Simulation summary

Ti2Cl3I3 (No. 38), +0.5% strain applied along the [100] axis / PBE+D3(BJ) / maximum first-shell bond length around titanium 3.084 Å / mean transverse normal strain -0.080 %
wurtzite MgTe (P63mc) / PET-MAD-S 1.6 (machine-learned potential) / mean atomic volume 34 Å^3/atom [experiment: volume 33.00 Å³/atom (diffraction)]
NaCl-type AgI / WC / calculated E_g 0.6 eV [experiment: AgI (phase not stated): band gap 2.8 eV (298 K)]
Ga3P2Sb (P3m1), -3% biaxial strain in the (0001) plane / PET-OMAD-S (machine-learned potential) / E_strained − E_unstrained 19.07 meV/atom / average in-plane normal stress (+ tensile, − compressive) -4.630 GPa
W3S5Se, two-dimensional structure, uniaxial strain ε_xx = +2.25%, x ∥ shortest lattice vector / BLYP (remark: doubtful) / conduction band minimum below the vacuum level 3.6 eV
W3Nb4 (No. 160) / PBEsol / density 12.78 g/cm^3 / average nearest-neighbor distance ⟨d_NN⟩ 2.736 Å / unit-cell edge length a 3.037 Å / lattice parameter c 45.03 Å / average distance from the Nb site to its 12 nearest neighbors 2.919 Å
SnSi7C8 (No. 156), -2.4% (0001) biaxial strain / PBEsol / calculated minimum direct energy gap 1.932 eV
Ge5SiN8 (R-3m), +0.75% biaxial strain in the (11-20) plane / PET-MAD-S 1.6+D3(BJ) (machine-learned potential) / E_strained − E_unstrained 1.987 meV/atom / average in-plane normal stress (+ tensile, − compressive) 4.394 GPa
GaSb (No. 63) / PBE / density of electronic states g(E) within roughly 0.4 eV on either side of the Fermi level 0.400 states/eV per atom
rock-salt GeS / r²SCAN / mean atomic volume 20 Å^3/atom [experiment: GeS (Pnma): volume 20.48 Å³/atom (diffraction)]
MoS2, sheet, -2.4% biaxial strain in its plane / PBEsol / conduction band minimum below the vacuum level 4.0 eV
FeCo2Ni (No. 187) / EAM (force field) / C44 50.95 GPa / VRH Poisson's ratio 0.347 / longitudinal sound velocity v_l (polycrystalline) 5.281 km s⁻¹ / polycrystalline transverse sound velocity 2.559 km s⁻¹ / Debye temperature derived from elastic moduli 383.2 K
Mg2ZrTiO6 (P4/mmm) / PBEsol / incompressibility 179 GPa
CsNaCl2 (No. 63) / PBE0@PBE / calculated minimum direct energy gap 6.914 eV
Al4PAs3 (No. 215) / optB88-vdW / incompressibility 71 GPa
ZrHfSiGe (Pmm2) / PBE / ΔE_f -0.5 eV atom⁻¹
PbSi4C5 (No. 160) / RPBE / calculated minimum direct energy gap 0.991 eV
KSbP2 (No. 227) / PBE / density 1.960 g/cm^3 / average nearest-neighbor distance ⟨d_NN⟩ 3.052 Å / unit-cell edge length a 11.47 Å / average distance from the K site to its 20 nearest neighbors 4.841 Å
ErNi2Si2 (No. 139), +3% (100) biaxial strain / PBEsol / average in-plane normal stress (+ tensile, − compressive) 6.388 GPa
Ba2TiSnO6 (P4/mmm), +0.5% biaxial strain in the (001) plane / HSE06 (remark: doubtful: the step to a band edge, which was taken from another method's bands, may not hold here) / calculated E_g 3.2 eV
Y4O4SeTe (C2/m) / LAK (remark: doubtful: it includes the strain energy of another functional's geometry) / ΔE_f -3.3 eV atom⁻¹
ZrO2 (No. 12) / PBE0@PBE / calculated E_g 7.1 eV [experiment: ZrO2 (phase not stated): band gap 5.6 eV]
Ta2NbVO10 (No. 6), uniaxial ε_[001] = +1.5%, ε_⊥ = 0 / HSEsol / calculated E_g 2.9 eV
PbBi2SnO6 (R3), +2% biaxial strain in the (10-10) plane / LDA / lattice parameter c 14.96 Å / density 9.117 g/cm^3 / average nearest-neighbor distance ⟨d_NN⟩ 2.153 Å / shortest Sn–X distance (X in the first shell) 2.053 Å / maximum first-shell bond length around tin 2.143 Å / (10-10) out-of-plane strain -2.522 %
BaCuTiO4 (No. 107), external pressure of 8 GPa / PBEsol / mean atomic volume 12 Å^3/atom
RuZrMo4N6 (No. 156) / MACE-MPA-0 (machine-learned potential) / ΔE_f -0.3 eV atom⁻¹
2H-WS2 (No. 194) / LDA+SOC / calculated minimum direct energy gap 1.568 eV [experiment: smallest direct gap 1.98 eV (300 K, A exciton transition energy, exciton binding not added)]
V2GaN (P63/mmc), +1% uniaxial strain along [0001] / PBE / unit-cell edge length a 2.913 Å / lattice parameter c 12.90 Å / density 6.507 g/cm^3 / average nearest-neighbor distance ⟨d_NN⟩ 2.181 Å / shortest N–X distance (X in the first shell) 2.002 Å / maximum first-shell bond length around nitrogen 2.002 Å [experiment: unstrained V2GaN (Cr2AlC type, P63/mmc): c = 12.93 Å]
Fe3Co2Ni2 (No. 8) / PBE / calculated E_g 0.0 eV
LiOsSi2O6 (No. 225) / PBE / density of electronic states g(E) within roughly 0.2 eV on either side of the Fermi level 0.299 states/eV per atom
Rb2CaHfSe4 (No. 12), +3.6% strain applied along the [100] axis / PBEsol / mean atomic volume 29 Å^3/atom
CdHgBr4, two-dimensional structure / PBEsol / conduction band minimum below the vacuum level 4.7 eV